{"compound": "wurtzite GaP", "system": "uniaxial ε_[0001] = -2.4%, ε⊥ = 0", "method": "DFT (PBEsol)", "remark": "without LO-TO splitting", "ω_max(Γ) [cm⁻¹]": 386, "observed": "unstrained GaP (zinc blende, F-43m): highest zone-centre phonon = 367 cm⁻¹ (Raman spectroscopy)"}
{"compound": "PtFe", "space_group": "Pm-3m, no. 221", "method": "WC", "remark": "not the ground state", "magnetic moment per atom [μB/atom]": 1.72, "observed": "PtFe (P4/mmm): net moment = 1.7 μB/atom"}
{"compound": "Bi2O2Se", "space_group": "I4/mmm", "system": "-1.6% biaxial strain in the (001) plane", "method": "GLLB-SC", "theoretical lowest direct bandgap [eV]": 2.553}
{"compound": "NbSiC2", "space_group": "P3m1, no. 156", "method": "PET-OMAD-S (machine-learned potential)", "lowest q = 0 optical phonon frequency ν_opt (minus sign if imaginary) [cm⁻¹]": 50.60}
{"compound": "zinc-blende InAs", "system": "+2.25% biaxial (110) strain at constant perpendicular cell length", "method": "DFT (PBE)", "lowest q = 0 optical phonon frequency ν_opt (minus sign if imaginary) [cm⁻¹]": 187.3}
{"compound": "SnZnMgO4", "space_group": "Imma, no. 74", "system": "(001)-plane biaxial strain: +3%", "method": "DFT (PBEsol)", "CBM effective mass [m₀]": 0.27}
{"compound": "Bi2TaScCl2", "space_group": "P2/m, no. 10", "method": "r²SCAN+D3(BJ)", "cell volume per atom [A^3/atom]": 25.2}
{"compound": "In2Sc3N5", "space_group": "R-3m, no. 166", "system": "(0001)-plane biaxial strain: -1.5%", "method": "DFT (PBEsol)", "perpendicular strain ε⊥ along the (0001) normal [%]": 0.827}